Simulation summary

Task: estimate the optB88-vdW result for ordered W0.5Mo0.5Te2 (space group P-6m2, #187).
Answer: mean atomic volume 27.0 Å³ per atom

Task: estimate the WC result for α-GeTe (space group R3m) (at 1.5 GPa).
Answer: calculated band gap Eg 0.44 eV
In the lab, GeTe (R3m) at ambient pressure shows an optical gap of 0.8 eV (crystalline, approximate absorption edge, probably Burstein-shifted above the true gap).

Q: What does DFT (PBE) give for body-centered cubic Ta?
A: The C44 is 77.42 GPa.
Experimentally, it has a C44 of 82 GPa (single crystal, 300 K).

Task: estimate the MACE-MPA-0 (machine-learned potential) result for α-WB (space group I41/amd) (+1.6% biaxial strain in the (001) plane).
Answer: mean atomic volume 10.6 Å³ per atom
In experiments on unstrained WB (I41/amd), the volume is 10.27 Å³/atom (diffraction).